Simulation summary

| formula | symmetry | system | functional | remark | result | experiment |
|---|---|---|---|---|---|---|
| triclinic Sn₈Cd₇TaSb₈As₈ | P1 | - | r2SCAN+rVV10 | - | magnetic moment 0.00 μ_B/atom | - |
| tetragonal In₄K | I4/mmm | - | r2SCAN+rVV10 | - | heat of formation -0.24 eV per atom | - |
| monoclinic Sn₂Zn₂SbP₃ | C2 | - | r2SCANh | - | heat of formation -0.21 eV per atom | - |
| chalcopyrite GaCuSe₂ | - | - | the study of doping limits (r2SCAN, against HSE06's band edges) | - | p-type dopability limit above the valence band edge -0.33 eV; EC − EF at the n-type doping limit 0.43 eV | - |
| monoclinic YCa₂SbO₆ | P2₁/c | - | an estimate of Ce³⁺'s light (r2SCAN+U ΔSCF and a learned potential's force constants, scaled to measurement) | - | estimated Ce³⁺ 5d→4f emission energy 2.45 eV | - |
| monoclinic CdZrAs₂O₈ | C2/m | - | r2SCAN+rVV10, averaged at 300 K | - | average hole effective mass 3.10 mₑ | - |
| orthorhombic ZnNa₂S₂ | Ibam | - | hybrid DFT (HSE06) | - | calculated minimum direct band gap 3.59 eV | - |
| tetragonal Ti₂N | P4/mmm | - | DFT (r2SCAN) | - | mean atomic volume 12.3 Å^3/atom | Ti2N (I41/amd): volume = 12.58 Å³/atom (diffraction) |
| orthorhombic RhCaAs₂ | Cmcm | - | DFT (r2SCAN) | - | magnetic moment 0.00 μ_B/atom | - |
| YMnSn2 | C2/m | - | DFT (r2SCAN) | - | heat of formation -0.33 eV per atom | - |
| hexagonal CuPrSi | P6₃/mmc | - | DFT (r2SCAN) | - | mean atomic volume 20.7 Å^3/atom | volume = 20.35 Å³/atom (diffraction) |
| cubic V₂TiO₄ | Fd3̄m | (310) surface | r2SCAN+U | with the H2O split | Ead of H₂O on a metal(loid) cation -2.77 eV; ΔΔE_ads(CO − H₂O) at a metal/metalloid ion site 0.83 eV | - |
| orthorhombic Y2W3O12 | Pbcn | interstitial K | r2SCAN, against HSE06's band edges | - | donor CTL below the CB minimum 1.47 eV; distance of the deepest charge transition level from the closer band edge 1.47 eV | - |
| NbRhGe | Pnma | (210) surface | DFT (r2SCAN) | - | r²SCAN adsorption energy of H₂O -1.00 eV; r²SCAN adsorption energy of NH₃ -1.33 eV; r²SCAN relative adsorption energy ΔΔE_ads(H₂O − NH₃) 0.334 eV | - |
| In3AsSe6 | Cm | - | DFT (r2SCAN) | - | heat of formation -0.51 eV per atom | - |
| Sr3Ga2O6 | P21 | - | r2SCAN+rVV10 | - | density ρ 4.73 g/cm³; decomposition energy (negative if stable) 59 meV atom⁻¹; energy of cohesion 5.30 eV per atom | - |
| orthorhombic ZnGeAsP | I2₁2₁2₁ | - | hybrid DFT (HSE06) | - | calculated band-gap energy 1.67 eV | - |
| rhombohedral TiPbS₂ | R3̄m | (011̄2) surface | DFT (r2SCAN) | - | γ_surf 0.41 J/m2 | - |
| tetragonal BiNdO₂Cl₂ | P4mm | - | r2SCAN+rVV10 | 4f moments left out | magnetic moment 0.00 μ_B/atom | - |
| monoclinic CuGe₂Sb₃ | Cc | - | hybrid DFT (HSE06) | - | calculated band-gap energy 0.00 eV | - |
| monoclinic Zn₇PbCa₈O₁₆ | Cm | - | DFT (r2SCAN) | - | electronic dielectric permittivity εel (r2SCAN meta-GGA) 4.31 | - |
| orthorhombic ZnTi₂N | Cmcm | compare: mixture | RPBE | - | DFT-RPBE band gap energy Eg 0.00 eV | - |
| Ga8GeO14 | Pmc21 | - | DFT (r2SCAN) | - | modulus of rigidity (G) 54 GPa; Young's modulus 139 GPa | - |
| orthorhombic Sc₃SbTe₂ | Cmcm | (310) surface | r2SCAN+rVV10 | - | γ_surf 0.92 J/m2 | - |
| La3Ni3Sn4 | I-43d | - | DFT (r2SCAN) | - | modulus of rigidity (G) 18 GPa; Young's modulus 51 GPa | - |
| orthorhombic Tl₅Y₃ | Cmcm | - | DFT (r2SCAN) | - | mean atomic volume 26.7 Å^3/atom | - |
| Ba2PbO3 | P-1 | (101) surface | DFT (r2SCAN) | - | γ_surf 0.35 J/m2 | - |
| CuAu-type InCuTe₂ | - | - | r2SCAN+rVV10 | - | modulus of rigidity (G) 21 GPa; Young's modulus 57 GPa | InCuTe2 (chalcopyrite, I-42d): Young's modulus = 64 GPa (ultrasound) |
| rhombohedral NiMgLa₂O₆ | R3̄ | - | r2SCAN+U+rVV10 | - | smallest vertical gap to the next band up among states near the conduction band edge 0.72 eV; smallest principal value of the conduction-band effective mass tensor 1.24 mₑ; electron effective mass in the heaviest direction 1.44 mₑ; energy separation between the CBM and the opposite-spin conduction band edge 0.00 eV; interband spacing to the next-higher band at the electron band edge 0.89 eV; minimum VB1–VB2 splitting over states near the VBM 0.07 eV | - |
| In4Te3 | Pnnm | - | r2SCAN+rVV10 | - | heat of formation -0.38 eV per atom | formation enthalpy = -235.5 kJ/mol (powder, 298.15 K, bomb calorimetry of the reaction with Te to InTe) |
| Bi2In3O8 | Pm | - | DFT (r2SCAN) | - | modulus of rigidity (G) 37 GPa; Young's modulus 99 GPa | - |
| rhombohedral CdBi₂Te₄ | R3̄m | spin polarization neglected | r2SCAN+rVV10 | - | density ρ 7.51 g/cm³; energy of cohesion 2.67 eV per atom | - |